Simulation summary

Calculations on Cd2Hg2SeTe3 (space group No. 156) with GGA-PBEsol yield a V/N of 33 Å^3/atom. With HSE, we obtain for C4H10Cl2N6O4Zn (space group No. 14) (external pressure of 4 GPa) a calculated lowest direct bandgap of 6.209 eV. With r²SCAN, we obtain for GaB4As3PSb (space group No. 1) ((100) plane strained biaxially by +2%) a longest Sb bond length in the first coordination shell of 2.326 Å and a strain perpendicular to the (100) plane of -0.736 %. Calculations on Au4Ag4Sn (space group No. 139) with LDA yield an average DOS within approximately ±0.2 eV of the Fermi level of 0.281 states/eV per atom. With GGA-PBEsol, we obtain for Pb4MgS5 (space group No. 79) (remark: without LO-TO splitting) a highest-frequency Γ mode without LO–TO splitting of 238 1/cm. Calculations on Ba4SiCl4 (space group No. 12) with GGA-PBEsol yield a V/N of 38 Å^3/atom. With GGA-PBEsol, we obtain for YCu2O4 (space group No. 88) ((001) plane strained biaxially by -1.5%) an average DOS within approximately ±0.4 eV of the Fermi level of 0.397 states/eV per atom, a spin polarization P close to the Fermi level of 24.51 %, a largest atomic spin magnetic moment of 0.226 Bohr magnetons, a ΔE vs. the undeformed cell of 4.528 meV/atom and an average in-plane stress (tensile positive) of -4.249 GPa. Calculations on Ga6S2OSe6 (space group No. 44) with GGA-PBEsol yield a formation energy per atom of -0.7 eV per atom. Calculations on Nb5WCo4 (space group P4/mmm) with r²SCAN yield a V/N of 15 Å^3/atom. With PBEsol+DMFT, we obtain for Ti3Au5 (space group P4/mmm) (+2.25% shear strain between [001] and [100]) a calculated band gap of 0.0 eV. With GLLB-SC, we obtain for SrSiCl6 (space group No. 225) (at the lattice parameters of BaSiCl6) (remark: doubtful) a directionally averaged hole effective mass (harmonic mean) of 3.306 m₀. With SevenNet-0 (machine-learned potential), we obtain for rock-salt scandium monoselenide ((111) plane strained biaxially by -3%) a V/N of 20 Å^3/atom. As measured, unstrained ScSe (Fm-3m) has a volume of 20.09 Å³/atom (diffraction).